First-principles data

compound; space group; method; result; experimental value
AgIn₂AsTe₂; I-4m2; HSE06; formation energy from the elements -0.39 eV atom⁻¹; -
CuAu-type CuInS₂; -; LDA; atomic volume 20.1 Å^3/atom; CuInS2 (I-42d): volume 21.22 Å³/atom (diffraction)
Na₂RaSiS₄; I-42m; r²SCAN+D3(BJ); "lowest zone-center optical phonon frequency (negative if imaginary) 76.31 1/cm; orientationally averaged electronic relative permittivity εr,∞ 3.942; directionally averaged long-wavelength refractive index 1.986; birefringence (ne − no) 0.044"; -
ScTiCu₄ZnAl; P4/mmm; PBEsol; "lowest zone-center optical phonon frequency (negative if imaginary) 64.27 1/cm; phonon-limited basal-plane resistivity at room temperature 19.39 uOhm cm; c-axis resistivity due to electron-phonon scattering at room temperature 19.41 uOhm cm; dimensionless electron–phonon coupling λel-ph 0.267; electron mean free path (EMFP) at room temperature 8.293 nm"; -